A (100)-oriented surface of tetragonal YVGe (P4/nmm) (7.7 Å thick film) was studied in PBEsol, where its specific surface energy equals 1.73 J m-2.
A zirconium dopant on an aluminum site in hexagonal aluminum diboride (P6/mmm) (on 1 of 18 sublattice sites) was studied in r2SCAN+SOC (remark: doubtful), where its energy of substitution equals -1.90 eV.
A copper dopant on an aluminum site (site 3 of 3) in orthorhombic TiAl₂ (Cmmm) (on 1 of 24 sublattice sites) was studied in LDA, where its mean density of states in a window of roughly ±0.4 eV centred on EF equals 0.526 states/eV per atom.
Within r2SCAN, a (110)-oriented surface of tetragonal Y₃ScIr₄ (P4/mmm) (11.6 Å thick film) is found to have a specific surface energy of 1.69 J m-2.
A (001)-oriented surface of cubic Sb₅Se₈ (F4̄3m) (17.5 Å thick film) was studied in TM (remark: doubtful: the cells may differ in a second way, such as a distortion that only some of them made, so their differences needn't come from the stated change), where its mean density of states in a window of roughly ±0.2 eV centred on EF equals 0.213 states/eV per atom.
Ge substituting for Sb in Y2Sb (I4/mmm) (1 in 10) was studied in PBEsol, where its mean density of states in a window of roughly ±0.4 eV centred on EF equals 1.037 states/eV per atom.
Within HISS, a (112̄0)-oriented surface of trigonal NaGeBiTe₃ (P3m1) (6.5 Å thick film) is found to have a calculated bandgap energy of 1.06 eV.
Within PBEsol, Sr2TeSe5 (Cmm2) is found to have a V/N of 25.5 Å³ per atom.
Within rVV10, monoclinic ZrSnTe₄ (P2/m) (remark: doubtful) is found to have a mean density of states in a window of roughly ±0.2 eV centred on EF of 0.563 states/eV per atom.
As measured, Ni2In3 (P-3m1) has a volume of 17.65 Å³/atom (diffraction). trigonal Ni₂In₃ (P3̄m1) was studied in r2SCAN, where its V/N equals 17.6 Å³ per atom.
A neutral nickel-on-copper antisite in hexagonal Co₃Ni₃Cu (P6₃/m) (28-atom host supercell, chemical potentials taken from the elemental phases) was studied in r2SCAN, where its E_form equals -0.47 eV.
A neutral selenium vacancy defect (site 2 of 3) in monoclinic ordered Sn₀.₄Ge₀.₆S₀.₄Se₀.₆ (Cm) (30-atom host supercell, chemical potentials taken from the elemental phases) was studied in HSE06 (remark: doubtful: it includes the strain energy of another functional's geometry), where its E_form equals 2.19 eV.
Within PBEsol, rhombohedral BaSrPbV₂O₈ (R3m) (remark: doubtful: the cell and its end members may not have kept one structure) is found to have a ΔH_mix relative to Ba₂SrV₂O₈ (R3̄m) and SrPb₂V₂O₈ (R3̄m) of 0.777 meV/atom.
monoclinic Li₃Ag₈ (C2/m) was studied in PET-OMAD-S (machine-learned potential), where its enthalpy of formation equals -0.14 eV atom⁻¹.
Within EV93, trigonal Ga₅AlP₃As₃ (P3m1) is found to have a calculated largest energy gap near the Fermi level of 1.391 eV and a calculated energy gap between occupied and unoccupied states of 1.391 eV.
Within HISS, the (100) surface of CaAl2Se4 (I422) (11.2 Å film) is found to have a calculated bandgap energy of 4.08 eV.
Within HSE06, a (112̄0)-oriented surface of trigonal ordered LaAgSi₀.₅Sn₀.₅ (P3m1) (7.0 Å thick film) (remark: doubtful: it includes the strain energy of another functional's geometry) is found to have a specific surface energy of 1.11 J m-2.
Within HSE06, a film, in (100) orientation, of Ca₂Cu₂Ga (about 8 Å thick, with barium in place of the outermost calcium) is found to have a vacuum work function of 2.19 eV.
Within r2SCAN, a neutral boron vacancy defect (6-fold site) in monoclinic Rh₃NiB₂ (C2/m) (36-atom host supercell, chemical potentials taken from the elemental phases) is found to have an E_form of 2.60 eV.
Within HISS, a (001)-oriented surface of monoclinic WAlO₄ (P2₁/c) (10.0 Å thick film) (remark: doubtful: it includes the strain energy of another functional's geometry) is found to have a specific surface energy of 1.34 J m-2.
An indium dopant on a calcium site in monoclinic Ca₂Ti₃O₈ (C2/m) (on 1 of 8 sublattice sites) was studied in PBEsol, where its calculated largest energy gap near the Fermi level equals 2.844 eV and its calculated energy gap between occupied and unoccupied states equals 0.000 eV.
A (110)-oriented surface of tetragonal Ca₂BiAs (P4/mmm) (5.0 Å thick film) was studied in HSE06 (remark: doubtful: it includes the strain energy of another functional's geometry), where its specific surface energy equals 0.42 J m-2.
Within r2SCAN, Sn substituting for As (site 1 of 2) in In7N2P3As2 (Cm) (25% Sn) is found to have a unit-cell parameter a of 13.46 angstrom, a lattice parameter b of 3.980 angstrom, a unit cell dimension c of 12.26 angstrom, a mean distance between the dopant and its 4 nearest neighbours of 2.741 angstrom and a change in cell volume per atom of 1.558 %.
A (010)-oriented surface of monoclinic Pb₆S₂SeTe₃ (C2/m) (13.2 Å thick film) was studied in LDA, where its calculated lowest direct band-gap energy E_dir equals 0.925 eV.
Within r2SCAN+SOC, triclinic Hf₃Ni₇ (P1̄) is found to have a mean density of states in a window of roughly ±0.4 eV centred on EF of 0.640 states/eV per atom.
Within AM05, trigonal Ti₂Mo₅CrN₈ (P3m1) (remark: doubtful: it includes the strain energy of another functional's geometry) is found to have an enthalpy of formation of -0.98 eV atom⁻¹.
Within MVS, BaPb3O4 (Pm) is found to have an average electron effective mass of 0.45 m₀.
Within PET-OMAD-S (machine-learned potential), tetragonal Lu₃Sc₃Ru₄Al₂ (I4/mmm) is found to have an enthalpy of formation of -0.49 eV atom⁻¹.
Fe2Pt3Ni (P4/mmm) was studied in vdW-DF-C09, where its mean density of states in a window of roughly ±0.2 eV centred on EF equals 1.073 states/eV per atom, its spin polarization ratio near the Fermi energy equals -39.66 % and its largest atomic spin magnetic moment equals 2.946 μB.
Within WC, a strontium dopant on a barium site in tetragonal Ba₂CoSi₂O₇ (with 25% strontium) is found to have a total spin moment per cell of 6 μB and a largest atomic spin magnetic moment of 2.395 μB.
Within r2SCAN+SOC, orthorhombic YRu₂BP (Cmcm) is found to have an enthalpy of formation of -0.82 eV atom⁻¹.
Ce substituting for Mo in MoP2 (Cmc21) (1 in 12) was studied in HSE06, where its mean density of states in a window of roughly ±0.4 eV centred on EF equals 0.167 states/eV per atom.